DFT results

formula & space group & system & theory & remark & result \\
\hline
Hf3TiGe7TcF32 & Cm & (100) surface & r²SCAN+rVV10 & - & surface energy σ 0.2 J m⁻² \\
YBiW$_2$N$_6$ & R3 & - & DFT-HSE06 & - & calculated band gap 2.1 eV \\
NiCu4Zn4 & I4/mmm & - & DFT-r2SCAN & - & magnetic moment per atom 0.0 μB per atom \\
Ba$_2$CO$_4$ & Pnma & - & DFT-r2SCAN & - & electronic dielectric permittivity ε$_{el}$ (r2SCAN meta-GGA) 3.56 \\
Sr$_{10}$Ca$_2$Ga$_4$Al$_{10}$O$_{32}$Te & I$\bar{4}$ & - & DFT-r2SCAN & - & elastic shear modulus 50 GPa; Young's modulus 127 GPa \\
HfSnO$_4$ & P2/c & (11$\bar{1}$) surface plane & DFT-r2SCAN & - & surface energy σ 1.4 J m⁻² \\
SbSe$_2$ & C2/m & - & r²SCAN+rVV10 & - & calculated lowest direct bandgap 1.39 eV \\
Cr$_8$O$_{21}$ & P$\bar{1}$ & - & r²SCAN+U & - & maximum magnetic moment on an individual atom 2.27 μ_B; J$_s$ 0.00 T; magnetic energy difference ΔE = E$_{other}$ − E$_{FM}$ (lowest-energy other order) -15 meV per magnetic atom \\
CaU$_2$O$_2$Cl$_{10}$ & P$\bar{1}$ & - & r²SCAN+rVV10 & - & calculated band gap 1.8 eV \\
BaCaSiO$_4$ & P3m1 & - & an estimate of Ce³⁺'s light (r²SCAN+U ΔSCF and a learned potential's force constants) & in a strongly distorted host & predicted Stokes shift ΔS of the Ce³⁺ activator 0.43 eV; estimated PL linewidth of each Ce(III) doublet component at T = 300 K 264 meV \\
ThRu$_3$ & Pmma & - & DFT-r2SCAN & - & E$_{form}$ -0.2 eV per atom \\
SmZrN$_2$ & R$\bar{3}$m & - & DFT-PBEsol & - & E$_{form}$ -1.8 eV per atom \\